DFT results

With PBEsol, we obtain for Fe2Ni7 [P-62m] an a of 6.745 Å and a c-axis lattice parameter of 2.432 Å.
With r2SCAN, we obtain for In5N2PAs2 [Cm] an a of 6.779 Å, a length of lattice vector b of 20.17 Å and a c-axis lattice parameter of 3.948 Å.
With r2SCAN, we obtain for W_{Mo} in ZrNbMo [Imma] (x_W = 8.33%) an a of 5.365 Å, a length of lattice vector b of 5.574 Å, a c-axis lattice parameter of 7.697 Å, an average nearest-neighbor distance at the 6-coordinate dopant site of 2.722 Å and a ΔV_atom/V_atom of 0.059 %.
In the lab, KRh2As2 (I4/mmm) shows a = 3.987 Å. With r2SCAN, we obtain for KRh2As2 [I4/mmm] an a of 3.997 Å, a c-axis lattice parameter of 13.44 Å, a density of 6.106 g/cc, a ⟨dNN⟩ of 2.631 Å and a shortest interatomic contact of 2.425 Å.
Calculations on Ga_{Zn} (site 1 of 5) in MgZn5SeTe5 [P1] (substituted fraction x = 1/10) with r2SCAN yield an a of 4.317 Å, a length of lattice vector b of 7.133 Å, a c-axis lattice parameter of 11.41 Å, an average nearest-neighbor distance at the 4-coordinate dopant site of 2.745 Å and a ΔV_atom/V_atom of 1.500 %.
Calculations on Al_{Zn} (site 2 of 4) in Zn4SeTe3 [P3m1] (x_Al = 6.25%) with r2SCAN yield an a of 4.272 Å, a c-axis lattice parameter of 13.87 Å, an average nearest-neighbor distance at the 4-coordinate dopant site of 2.574 Å and a ΔV_atom/V_atom of 1.047 %.
Calculations on LiScAuAl [F-43m] with r2SCAN yield an a of 6.401 Å, a density of 6.986 g/cc, a ⟨dNN⟩ of 2.772 Å and a shortest interatomic contact of 2.772 Å.
With HSE06, we obtain for Na substituting for Li in Cs2LiPO4 [Cmc21] (1 in 4) an a of 5.892 Å, a length of lattice vector b of 12.31 Å, a c-axis lattice parameter of 8.183 Å, an average nearest-neighbor distance at the 4-coordinate dopant site of 2.213 Å and a ΔV_atom/V_atom of 2.261 %.
Calculations on Pt6PbAl [P4/mmm] with r2SCAN yield an a of 3.991 Å, a c-axis lattice parameter of 8.038 Å, a density of 18.22 g/cc, a ⟨dNN⟩ of 2.746 Å and a mean separation ⟨d⟩ between lead and its 12 closest neighbors of 2.906 Å.
With r2SCAN, we obtain for Ga_{As} in ScPd5As [P4/mmm] (substituted fraction x = 1/4) an a of 3.994 Å, a c-axis lattice parameter of 7.008 Å, an average nearest-neighbor distance at the 8-coordinate dopant site of 2.517 Å and a ΔV_atom/V_atom of -0.297 %.
Calculations on Al2TaNbO8 [Cm] with HSE06 yield an a of 12.12 Å, a length of lattice vector b of 3.774 Å and a c-axis lattice parameter of 6.443 Å.
Calculations on Ta_{Nb} in Nb2VMo5 [I4/mmm] (x_Ta = 12.5%) with r2SCAN yield an a of 6.329 Å, a c-axis lattice parameter of 6.332 Å, an average nearest-neighbor distance at the 8-coordinate dopant site of 2.744 Å and a ΔV_atom/V_atom of -0.092 %.
Calculations on Te_{Se} in La2AsSe [P4/mmm] (substituted fraction x = 1/8) with r2SCAN yield an a of 4.368 Å, a c-axis lattice parameter of 6.167 Å, an average nearest-neighbor distance at the 6-coordinate dopant site of 3.169 Å and a ΔV_atom/V_atom of 1.225 %.
Calculations on Mg_{Na} (site 3 of 3) in Na3InCl6 [R3] (substituted fraction x = 1/9) with HSE06 yield an a of 6.921 Å, a c-axis lattice parameter of 18.54 Å, an average nearest-neighbor distance at the 6-coordinate dopant site of 2.566 Å and a ΔV_atom/V_atom of 0.760 %.
Calculations on Se_{Mo} in cubic BaMoO3 (substituted fraction x = 1/8) with r2SCAN yield an a of 4.047 Å and a ΔV_atom/V_atom of 0.697 %.
With r2SCAN, we obtain for Pb2BaBN3 [P4/mmm] an a of 4.078 Å, a c-axis lattice parameter of 8.046 Å, a density of 7.504 g/cc, a ⟨dNN⟩ of 1.940 Å and a ⟨dNN⟩ for Pb of 2.284 Å.